Q: What does our DFT code (PBEsol) give for Si: the Si(001) surface with 1 Al and 3 N added, structure 068ffe?
A: The energy from the start is -3.41 eV.

Q: What does r²SCAN+rVV10 give for BaAg4S3 in Cmcm?
A: The density is 6.36 g/cm³, the energy above competing phases is 0 meV/atom and the cohesive energy is 3.73 eV/atom.

Task: estimate the PBEsol (on a learned potential's structures, which DFT didn't relax again where its forces were small, with any size correction from that potential's own relaxations) result for CaSnS3 in R-3 (ion: Ca, by: vacancy, directions: 3).
Answer: migration barrier for Ca by vacancies in all three directions 1.53 eV

Q: What does r2SCAN give for the (0001) surface plane of KAc4As2Te3 in R-3m?
A: The surface energy is 0.39 J/m2.

Q: What does our DFT code (PBEsol) give for SiC: 4H-SiC with 2 N and 1 Si added, structure 1e1d64?
A: The energy from the start is -4.84 eV.

Q: What does G0W0@r²SCAN, before the exciton give for PbInF7 in P21?
A: The computed band gap by G0W0, before the exciton is 5.60 eV.

Q: What does r²SCAN+rVV10 give for LiInO2 (lithium indium oxide) in I41/amd?
A: The density is 5.94 g/cm³, the energy above competing phases is -44 meV/atom and the cohesive energy is 4.49 eV/atom.

Q: What does r²SCAN+rVV10 give for Hg2CdZnS4 in P-4m2?
A: The volume is 23.8 Å³/atom.

Task: estimate the r²SCAN+rVV10 result for Li4TiS4 in I-4 (spin polarisation off).
Answer: density 1.90 g/cm³ and cohesive energy 4.08 eV/atom

Q: What does BEEF-vdW give for interstitial H in YScNi in P-62m?
A: The binding energy of one added H atom is 0.54 eV, the volume that one added H atom takes up is 1.1 Å³ and the change of the cell's net moment with one H atom added is 0.00 μB.

Q: What does r²SCAN+rVV10 give for Mg2PtSi in P63/mmc?
A: The magnetic moment is 0.00 μB/atom.

Q: What does VASP (PBEsol) give for SiGe grown at 900 °C with 47% Ge and Ga doping of 10^20.18 cm⁻³?
A: The log10 of the holes per cm³ is 20.18, the acceptor level is 0.0229 eV, the log10 of the solubility per cm³ is 20.65 and the supersaturation is -0.241 eV.

Q: What does r2SCAN give for Ca2PN3 in Cmc21?
A: The volume is 13.8 Å³/atom.

Task: estimate the HSE06 result for InGe2TaO8 in C2/c.
Answer: computed least direct gap 5.10 eV

Q: What does PBEsol give for Ca(PF6)F in P-1?
A: The energy of Ce³⁺'s relaxed 5d level is 4.49 eV.

Task: estimate the VASP (RPBE) result for the Pt3Ga/Ru(0001) slab strained by −1.5% and held at 250 °C.
Answer: lowest exchange energy with the second layer 1.06 eV, CO adsorption energy -0.896 eV, M-CO stretch of atop CO 457 cm⁻¹ and C-O stretch of atop CO 2072 cm⁻¹

Q: What does r2SCAN give for Hf3Cu3Sn3Sb in R3c?
A: The magnetic moment is 0.00 μB/atom.

Q: What does NEVPT2 give for chrysoberyl (beryllium aluminate)?
A: The energy of Cr³⁺'s ⁴T2 band is 2.19 eV and the energy of Cr³⁺'s ⁴T1(F) band is 3.22 eV.

Q: What does LDA give for Zr2RePd in Fm-3m (compare: structure)?
A: The volume in LDA is 17.26 Å³ per atom and the formation energy in LDA is -0.478 eV per atom.

Task: estimate the PBEsol result for Ca3Cu4Ge4 in Immm.
Answer: magnetic moment 0.00 μB/atom

Q: What does r2SCAN give for GdY2Pd3 in P4/mmm?
A: The volume is 21.6 Å³/atom.

Task: estimate the r2SCAN result for CuS (copper(II) sulfide) in P63mc.
Answer: density 4.61 g/cm³, cohesive energy 3.68 eV/atom and states at Fermi level 0.766 per eV per atom
As measured, CuS (P63/mmc) has a density of 4.6 g/cm³ (288 to 298 K) and a cohesive energy of 670.2 kJ/mol (298 K).

Q: What does PBE give for TbPd2P2 in I4/mmm (remark: 4f moments left out)?
A: The magnetic moment is 0.00 μB/atom.
When it is measured, the saturation moment per atom is 1.8 μB (single crystal, in a saturating field, 2 K, extraction magnetometry).

Q: What does r²SCAN+rVV10 give for the (11-23) surface plane of BaAuSb in P63/mmc?
A: The surface energy is 0.81 J/m2.